Calculated properties

Task: estimate the CHGNet 0.3.0 (machine-learned potential) result for LiMg₇ (P-6m2, no. 187) (under biaxial strain of +0.5% in the (0001) plane) (remark: without LO-TO splitting).
Answer: highest Γ-point phonon frequency 220 1/cm

Q: What does GGA-PBEsol give for HfZr₂SiO₈ (C2/m, no. 12) (-1% axial strain in the [100] direction) (remark: without LO-TO splitting)?
A: The highest Γ-point phonon frequency is 811 1/cm.

Q: What does GFN1-xTB (tight binding) give for Al5P4As (R3m) (remark: without LO-TO splitting)?
A: The highest Γ-point phonon frequency is 428 1/cm.

Task: estimate the PET-OMat-S (machine-learned potential) result for RbAu₄Al₆ (P-6m2, no. 187) (remark: without LO-TO splitting).
Answer: highest Γ-point phonon frequency 290 1/cm

Task: estimate the GGA-PBEsol result for Li₂IrCd (F-43m, no. 216) (using the Li₂IrGa cell parameters) (remark: without LO-TO splitting).
Answer: highest Γ-point phonon frequency 455 1/cm

Q: What does optB88-vdW give for CuInSe2 (P-4m2) (+3% uniaxial strain along [001]) (remark: without LO-TO splitting)?
A: The highest Γ-point phonon frequency is 202 1/cm.
In experiments on unstrained CuInSe2 (I-42d), the highest zone-centre phonon is 212 cm⁻¹ (unpolarised far-infrared reflectivity).

Task: estimate the SevenNet-l3i5 (machine-learned potential) result for Hf₂GeSiO₈ (C2/m, no. 12) (remark: without LO-TO splitting).
Answer: highest Γ-point phonon frequency 778 1/cm

Q: What does PET-OMat-S+D3(BJ) (machine-learned potential) give for LaScB₂S₆ (R-3, no. 148) (remark: without LO-TO splitting)?
A: The highest Γ-point phonon frequency is 828 1/cm.

Task: estimate the GGA-PBE result for ordered Sn₀.₅Si₀.₅O₂ (C222₁, no. 20) (ε = +2.4% along [100], all other strain components zero) (remark: without LO-TO splitting).
Answer: highest Γ-point phonon frequency 1024 1/cm

Q: What does SCC-DFTB (tight binding) give for hexagonal diamond Si (P63/mmc) (-1% uniaxial strain along [1-100]) (remark: without LO-TO splitting)?
A: The highest Γ-point phonon frequency is 510 1/cm.
In the lab, unstrained Si (4-layer polytype, P63/mmc) shows a highest zone-centre phonon of 516 cm⁻¹ (powder, Raman at room temperature).

Q: What does PET-OMat-S (machine-learned potential) give for NiFe₂ (I4/mmm, no. 139) (remark: without LO-TO splitting)?
A: The highest Γ-point phonon frequency is 281 1/cm.

Q: What does GGA-PBEsol give for ordered Ta₀.₅Nb₀.₅C (R-3m, no. 166) (+2.25% axial strain in the [0001] direction) (remark: without LO-TO splitting)?
A: The highest Γ-point phonon frequency is 658 1/cm.

Task: estimate the GGA-PBEsol result for sodium oxide (Na₂O) (Pn-3m, no. 224) (using the Ag₂O cell parameters) (remark: without LO-TO splitting).
Answer: highest Γ-point phonon frequency 593 1/cm

Task: estimate the GGA-PBEsol result for ordered TlCl₀.₅I₀.₅ (Amm2, no. 38) (-3% axial strain in the [100] direction) (remark: without LO-TO splitting).
Answer: highest Γ-point phonon frequency 114 1/cm

Task: estimate the SevenNet-l3i5 (machine-learned potential) result for HfZrN (Cmmm, no. 65) (remark: without LO-TO splitting).
Answer: highest Γ-point phonon frequency 473 1/cm

Q: What does GGA-PBE give for ordered Sn₀.₁₂₅Si₀.₃₇₅Ge₀.₅ (P-43m, no. 215) (under biaxial strain of -2% in the (001) plane) (remark: without LO-TO splitting)?
A: The highest Γ-point phonon frequency is 386 1/cm.